Calculated properties

As measured, KNbO3 (P4mm) has a volume of 12.98 Å³/atom (diffraction). potassium niobate (KNbO3) (Pm-3m) was studied in LAK, where its cell volume per atom equals 13.3 Å^3/atom.
Within DFT-PBE, Pr3Co4Si4 (Immm) is found to have a cell volume per atom of 17.3 Å^3/atom.
Nb2WZrSe8 (Imm2) was studied in PBE+D3(BJ), where its cell volume per atom equals 21.5 Å^3/atom.
Measurements on unstrained C (Fmmm) find a volume of 8.74 Å³/atom (diffraction). Within optB88-vdW, carbon (C) (Fmmm) (ε_[100] = -1%, uniaxial) is found to have a cell volume per atom of 8.7 Å^3/atom.
Within DFT (r2SCAN), NbCo2Al (P4/mmm) is found to have a cell volume per atom of 12.6 Å^3/atom.
Within DFT-PBE, germanium diselenide (GeSe2) (P4_2/mnm) is found to have a cell volume per atom of 24.4 Å^3/atom.
Within DFT (r2SCAN), TiPtSi (F-43m) (at 16 gigapascals) is found to have a cell volume per atom of 15.6 Å^3/atom.
Within DFT (r2SCAN), InAlNAs (P3m1) is found to have a cell volume per atom of 18.8 Å^3/atom.